| compound | symmetry | system | theory | remark | result | lab value |
|---|---|---|---|---|---|---|
| orthorhombic ordered Cs0.5Rb0.5O(100) surface | Imm2 | 10.5 Å film | HSE06@PBE | - | computed minimum direct band gap 2.402 eV | - |
| monoclinic ordered Mg0.6Zn0.4O(100) surface | C2/m | 12.9 Å film | HSE06+D4 | - | CBM depth below vacuum 4.62 eV | - |
| trigonal ordered In0.5Al0.5N | P3m1 | neutral N vacancy defect (v_N) (site 4 of 6), 36-atom cell | GGA-PBE | - | total spin magnetic moment of the cell 1 Bohr magnetons; maximum local spin moment 0.134 Bohr magnetons | - |
| body-centered cubic molybdenum(110) surface | - | 15.7 Å film | GGA-PBEsol | - | density of states within about 0.2 eV of the Fermi energy 0.791 states/eV per atom | - |
| tetragonal Ti4AgCu(110) surface | P4/mmm | 4.1 Å film | r2SCAN+rVV10 | - | workfunction 4.00 eV | - |
| rhombohedral ordered LiTa0.5Nb0.5O3 | R3 | - | HSE06@PBE | - | computed energy gap 5.54 eV | - |
| orthorhombic Li3TaO4 (lithium orthotantalate) | Pmn21 | neutral Ta vacancy defect (v_Ta), 32-atom cell | GGA-PBEsol | - | average nearest-neighbor outward relaxation at the defect site -0.539 Å; max. displacement of host atoms 1.716 Å | - |
| cubic MoNiSi(110) surface | F-43m | 4.0 Å film | r2SCAN meta-GGA | - | maximum local spin moment 0.000 Bohr magnetons | - |
| tetragonal barium peroxide | - | Cl atom occupying an O lattice site (Cl_O), 25% Cl | GGA-PBE | - | mean dopant–nearest-neighbour distance 3.190 Å; volumetric strain based on volume per atom 32.78 % | - |
| Ta2WMoAl12 | Pmmm | - | LAK | doubtful: it includes the strain energy of another functional's geometry | formation energy per atom -0.30 eV per atom | - |
| Al5P4As | R3m | neutral Al vacancy (site 3 of 5), 30-atom cell | GGA-PBE | doubtful: the moment doesn't fit the electron count, so bands are partly filled on this k-mesh | total spin magnetic moment of the cell 0.856 Bohr magnetons; maximum local spin moment 0.471 Bohr magnetons | - |
| trigonal MgAl2 | P-3m1 | neutral Mg vacancy defect (v_Mg), 24-atom cell, Al-rich | PET-MAD-S 1.6 (machine-learned potential) | - | formation energy E_f 0.89 eV | - |
| 4H-gallium selenide | - | atomically thin sheet, 3 layers | PBE0@PBE | - | computed minimum direct band gap 2.611 eV | GaSe (P63mc): band gap 2.3 eV (film, 3 layers, 77 K, scanning tunnelling spectroscopy) |
| orthorhombic Al6PAs3Sb2 | Pmm2 | neutral Sb vacancy defect (v_Sb) (site 1 of 2), 24-atom cell, from the pure elements | SCAN | doubtful: it includes the strain energy of another functional's geometry | formation energy E_f 3.18 eV | - |
| HfTiO4 | P21/m | - | GGA-PBE | - | volume per atom 11.0 A^3/atom | - |
| monoclinic GeSi3C3Sn | Pm | B atom occupying a C lattice site (B_C) (site 1 of 6), 8.33% B | SCAN | - | density of states within about 0.4 eV of the Fermi energy 0.061 states/eV per atom | - |
| orthorhombic CoPtGeSi(010) surface | Pmc21 | 12.1 Å film | optB88-vdW | - | workfunction 4.60 eV | - |
| CsRb3H4 | Pm-3m | Ba substituting for Cs, 1 in 4 | GGA-PBEsol | - | computed largest eigenvalue gap in the neighborhood of the Fermi level 2.198 eV; computed energy of the lowest unoccupied state relative to the highest occupied state 0.000 eV | - |
| AlAs | Pa-3 | (001) surface, 13.9 Å film | DFT-LDA | - | ionization potential (IP) 5.50 eV | AlAs (F-43m): ionisation energy 6 eV |
| rhombohedral RuCu(10-10) surface | R-3m | 4.5 Å film | GGA-PBEsol | - | density of states within about 0.2 eV of the Fermi energy 1.585 states/eV per atom | - |
| hexagonal ordered GaTe0.5Se0.5 | P-6m2 | S atom occupying a Te lattice site (S_Te), 1 in 8 | HSE06@PBE | - | computed largest eigenvalue gap in the neighborhood of the Fermi level 0.986 eV; computed energy of the lowest unoccupied state relative to the highest occupied state 0.986 eV | GaTe0.5Se0.5 (alloy, monoclinic, C2/m): band gap 1.8 eV (nanostructure, photoluminescence) |
| zinc-blende GaP | F-43m | (110) surface, 5.8 Å film | r2SCAN meta-GGA | - | ionization potential (IP) 5.68 eV | ionisation energy 6.01 eV ((110) face) |
| Hf2GaSb3 | P-4m2 | Hg substituting for Ga, 1 in 4 | GGA-PBE | - | density of states within about 0.4 eV of the Fermi energy 0.390 states/eV per atom | - |
| InB5Al2N8 | I-4m2 | neutral In-on-Al antisite, 32-atom cell, from the pure elements | GGA-PBEsol | - | formation energy E_f 4.89 eV | - |